HfTi4S5Se5 (space group No. 156) by DFT-PBE (remark: doubtful: it includes the strain energy of another functional's geometry) -> formation energy from the elements -1.25 eV per atom
WP2 (space group C2/m), -2.4% uniaxial strain along [001] by DFT-PBE -> theoretical band gap 0.00 eV; vs measured: unstrained WP2 (Cmc21): band gap 0 eV (a metal, no gap)
NbPBr (space group P-6m2) by PBE+D3(BJ) -> cell volume per atom 19.2 Å^3/atom
In4Se3S, free-standing 2D crystal, under an in-plane biaxial strain of +4% by DFT (LDA) (remark: doubtful) -> E_vac − E_CBM 5.34 eV